HSE06 predicts that SbInO3 in R3c (remark: doubtful: this method may have relaxed the cell to another structure than the given one) has a cell volume per atom of 15.9 Å^3/atom.
HSE06 predicts that Heusler TiCu2Al (+2% biaxial (110) strain at constant perpendicular cell length) has a calculated energy gap of 0.00 eV.
PBEsol gives fluorite CdF2 in Fm-3m (-2.25% uniaxial strain along [111]) a calculated minimum direct band gap of 3.307 eV. Measurements on unstrained CdF2 (Fm-3m) find a smallest direct gap of 8.7 eV.
r2SCAN+D3(BJ)-ATM gives scheelite-type strontium molybdate(VI) in No. 88 a cell volume per atom of 14.5 Å^3/atom. When it is measured, the volume is 14.64 Å³/atom (298 K, diffraction).